Computed values

| compound | space group | system | theory | remark | result | measured |
|---|---|---|---|---|---|---|
| gamma-Nb4N3 | I4/mmm | Mg substituting for Nb (4-fold site), 1 in 20 | GGA-PBEsol | - | DOS within ~0.4 eV of E_F 0.410 states/eV per atom | - |
| orthorhombic Zr₃FeN | Cmcm | - | GGA-PBEsol | without LO-TO splitting | top zone-centre optical mode 488 cm-1 | - |
| trigonal Nb₂MoSe₂Te₄ | P3m1 | P incorporated on the Se sublattice (site 2 of 2), dopant: P, 25% | rVV10 | - | DOS within ~0.4 eV of E_F 0.628 states/eV per atom | - |
| Cd4ZnS4Te | R3m | (11-20) surface, 6.2 Å film | vdW-DF-cx | - | E_vac − E_CBM 3.82 eV | - |
| CdZnS2 | Pmc21 | (110) surface, 10.2 Å film | GGA-PBEsol | - | E_vac − E_CBM 4.17 eV | - |
| In3NPSb | Cm | neutral P-on-N antisite (site 2 of 2), 36-atom cell, from the pure elements | SevenNet-0 (machine-learned potential) | - | formation energy -1.16 eV | - |
| trigonal Sr₆NiPt | P312 | - | r2SCAN+rVV10 | - | alloy formation enthalpy from the P6322 parent compounds Sr₃Pt and Sr₃Ni 0.441 meV/atom | - |
| Au3NbTe4 | P-43m | As substituting for Te, 1 in 16 | HSE | - | computed largest gap near E_F 1.418 eV; computed HOMO-LUMO gap 0.000 eV | - |
| trigonal Cr₃TeSe₈ | P3̄m1 | - | rev-vdW-DF2 | - | theoretical density 5.843 g/cm3; average nearest-neighbor distance ⟨d_NN⟩ 2.525 Å; a 7.418 Å; c-axis lattice parameter 5.459 Å; average distance from Te to its 6 nearest neighbors 2.728 Å; average distance from Cr to its 6 nearest neighbors 2.511 Å | - |
| trigonal SrAg₂SeTe(112̄0) surface | P3m1 | 6.8 Å slab | MS0 | - | E_vac − E_CBM 3.02 eV | - |
| hexagonal NbMnAs | P6̄2m | - | PET-OMat-S (machine-learned potential) | not the ground state | bulk modulus 133 GPa | - |
| tetragonal La₄SnSb₂ | I4̄2d | - | TASK | - | DOS within ~0.4 eV of E_F 0.826 states/eV per atom | - |
| YRuO3 | Pnma | - | r²SCAN | - | a 5.852 Å; b lattice parameter 7.545 Å; c-axis lattice parameter 5.176 Å; theoretical density 6.916 g/cm3; average nearest-neighbor distance ⟨d_NN⟩ 2.079 Å; shortest interatomic contact 2.033 Å | a = 5.825, b = 7.554, c = 5.209 Å (300 K, synchrotron X-ray powder refinement, on the paper's own axes) |
| β-AgAlO₂ | - | - | GAM | - | computed largest gap near E_F 1.325 eV; computed HOMO-LUMO gap 1.325 eV | band gap 2.95 eV (orthorhombic β) |
| Fe7Ni | R-3m | neutral Fe vacancy (site 2 of 4), 32-atom cell, Fe-rich | SevenNet-l3i5 (machine-learned potential) | - | formation energy 1.42 eV | - |
| hexagonal SnSSe | P6₃mc | Cl incorporated on the S sublattice, site fraction 1/8 | PBEsol+D3 | - | computed largest gap near E_F 0.561 eV; computed HOMO-LUMO gap 0.000 eV | SnSSe (alloy, P-3m1): band gap 1.59 eV (nanostructure, diffuse reflectance) |
| rhombohedral AgCu₂Al₄ | R3̄m | neutral Ag vacancy, simulation box of 28 atoms | HSE | - | DOS within ~0.4 eV of E_F 0.236 states/eV per atom | - |
| A15 V₃Pt | - | Co incorporated on the Pt sublattice, site fraction 1/8 | r²SCAN | - | substitutional energy 1.33 eV | - |
| orthorhombic CuFe₂S₃ | Pnma | P incorporated on the S sublattice (next to 2 Cu and 2 Fe), site fraction 1/12 | GGA-PBEsol | doubtful: the run may have ended in a false, metastable or unconverged electronic or spin state | DOS within ~0.4 eV of E_F 0.701 states/eV per atom | - |
| TaSe₂ | - | Nb incorporated on the Ta sublattice in a sheet, site fraction 1/12 | r²SCAN | - | a 3.471 Å; relative change in area per atom 0.185 % | - |
| tetragonal Mn₃Co | P4/mmm | Ni incorporated on the Co sublattice, site fraction 1/8 | r2SCAN+rVV10 | doubtful: it relaxed to a cell whose proportions differ from the given one's by over 8% | DOS within ~0.4 eV of E_F 0.716 states/eV per atom; degree of spin polarisation around E_F -48.70 %; total spin magnetic moment of the cell 102.5 Bohr magnetons; largest atomic spin magnetic moment 4.006 Bohr magnetons | - |
| La3CoGa3Sn2 | P-62m | (10-10) surface, 19.2 Å film | GGA-PBEsol | - | DOS within ~0.2 eV of E_F 0.632 states/eV per atom | - |
| Au4GaSnSb2 | I4/mmm | neutral Sb-on-Au antisite (next to 1 Ga, 4 Sb and 1 Sn), 32-atom cell | r2SCAN+D3(BJ)+SOC | - | DOS within ~0.4 eV of E_F 0.409 states/eV per atom | - |
| monoclinic TlHfS₂F(010) surface | P2₁/m | 3.6 Å slab | r2SCAN+SOC | - | ionisation energy 6.36 eV | - |
| PtGaAl4 | I41/amd | (110) surface, 6.3 Å film | r²SCAN | - | vacuum work function 4.68 eV | - |
| tetragonal Al₃PAs₂(100) surface | I4̄m2 | 6.0 Å slab | TASK | - | ionisation energy 5.70 eV | - |
| trigonal TaSn₂Pt₂Se₁₀ | P3̄m1 | - | rev-vdW-DF2 | - | DOS within ~0.4 eV of E_F 0.229 states/eV per atom | - |
| Zr2Ti2CuAg | P4mm | - | GGA-PBEsol | - | bulk modulus 120 GPa | - |
| tetragonal Ti₂Sn | I4/mmm | neutral interstitial O, 27-atom simulation cell, Sn-rich chemical potentials | HSE | doubtful: it includes the strain energy of another functional's geometry | formation energy -4.63 eV | - |
| cubic PtZn₃ | Pm3̄m | - | HISS | - | DOS within ~0.4 eV of E_F 0.224 states/eV per atom | - |
| Bi₃InSb₂Te₉ | - | neutral Te vacancy (site 2 of 9) in a sheet, 30-site supercell, all Δμ = 0 relative to the elemental phases | GGA-PBEsol | - | formation energy 1.40 eV | - |
| monoclinic Mg₂ZnN₂ | C2/m | neutral Mg-on-Zn antisite, 40-site supercell, all Δμ = 0 relative to the elemental phases | HSE | doubtful: it includes the strain energy of another functional's geometry | formation energy -0.85 eV | - |